Simulation summary

[RPBE] CdHgTe2 (P-4m2, no. 115): mean atomic volume = 38.3 Å3/atom
[PBE] CeFeRuP2 (I-4m2, no. 119): mean atomic volume = 15.4 Å3/atom
[PET-OMAD-S+D3(BJ) (machine-learned potential)] InAlN2 (Cm), +2.4% uniaxial strain along [010]: mean atomic volume = 12.7 Å3/atom
[PBE+U] EuPt2B2 (C2/c, no. 15): mean atomic volume = 15.5 Å3/atom
[SevenNet-0 (machine-learned potential)] MgZn3S4 (Pm-3m, no. 221), under an applied pressure of 10 GPa: mean atomic volume = 15.4 Å3/atom
[PBEsol] zinc-blende GaN (F-43m): mean atomic volume = 11.4 Å3/atom; vs lab value: GaN (P63mc): volume = 11.52 Å³/atom (diffraction)
[PBE+D3(BJ)] MgCd2PAs (P3m1, no. 156): mean atomic volume = 21.0 Å3/atom
[Tersoff (force field)] SiGe (Cm, no. 8), +3.6% isotropic strain within the (001) plane: mean atomic volume = 22.3 Å3/atom
[PBE] α-cesium lead tribromide, uniaxial strain ε = -2.4% along [110]: mean atomic volume = 43.1 Å3/atom; vs lab value: unstrained CsPbBr3 (Pm-3m): volume = 40.45 Å³/atom (diffraction)
[PET-MAD-S 1.6 (machine-learned potential)] Y4N3F3 (C2, no. 5): mean atomic volume = 15.9 Å3/atom
[PBE] In2GaAlN4 (P3m1, no. 156), under an applied pressure of 3 GPa: mean atomic volume = 13.3 Å3/atom
[PBEsol] Nb2CoCuSn2 (P3m1, no. 156), uniaxial strain ε = +3% along [1-100]: mean atomic volume = 16.4 Å3/atom
[PET-OMAD-S (machine-learned potential)] PTaO4 (Cmmm, no. 65): mean atomic volume = 9.5 Å3/atom
[PBE] Co3PdTe4 (P2/m) (remark: doubtful): mean atomic volume = 18.8 Å3/atom
[PET-OMAD-S (machine-learned potential)] MgZnPI (P3m1, no. 156), under an applied pressure of 2 GPa: mean atomic volume = 26.1 Å3/atom
[r2SCAN] VNbCN (P3m1, no. 156), +3% isotropic strain within the (0001) plane: mean atomic volume = 10.3 Å3/atom
[PBE] Y2In3N5 (Immm, no. 71): mean atomic volume = 13.9 Å3/atom
[r2SCAN] Pt6GaPb (P4/mmm): mean atomic volume = 16.1 Å3/atom
[SevenNet-0 (machine-learned potential)] PbTi2SnO6 (P4/mmm, no. 123), under an applied pressure of 9 GPa: mean atomic volume = 11.8 Å3/atom
[PET-OMat-S (machine-learned potential)] ScBi2FeO6 (R3), -1% biaxial strain in the (0001) plane: mean atomic volume = 13.3 Å3/atom
[MACE-MPA-0 (machine-learned potential)] K5AgS3 (P-62m, no. 189), -1.5% isotropic strain within the (0001) plane: mean atomic volume = 32.2 Å3/atom
[PBE] Li2Ni11CdBi7 (Pm): mean atomic volume = 17.6 Å3/atom
[PBEsol] Sn3Si7 (R3m, no. 160), -2.4% isotropic strain within the (0001) plane: mean atomic volume = 23.2 Å3/atom
[PBE+D3(BJ)] TaWS4 (P-6m2), +1.5% biaxial strain in the (0001) plane: mean atomic volume = 18.6 Å3/atom
[PBE] Pt3In3Sn2 (Pmm2), -1% biaxial strain in the (100) plane (remark: doubtful: the k-mesh, or the interpolation on it, may be too coarse): mean atomic volume = 22.9 Å3/atom
[PBE] Cd2ZnSeTe2 (P3m1, no. 156): mean atomic volume = 31.5 Å3/atom
[MACE-MPA-0 (machine-learned potential)] Nb2AsP (Pc, no. 7), -1.5% isotropic strain within the (001) plane: mean atomic volume = 16.2 Å3/atom
[PBE] La2AuGe3Si3 (Amm2), at 2 GPa: mean atomic volume = 21.6 Å3/atom
[r2SCAN] TaW3Ag (Cm, no. 8), under an applied pressure of 7.5 GPa: mean atomic volume = 16.0 Å3/atom
[PBE] HfNiP (Pnma, no. 62): mean atomic volume = 13.9 Å3/atom
[PBEsol] Cd2Zn2S3Te (Pmmm, no. 47): mean atomic volume = 20.0 Å3/atom
[revPBE+D3] GeSiO4 (C222_1, no. 20), +2% isotropic strain within the (001) plane: mean atomic volume = 13.6 Å3/atom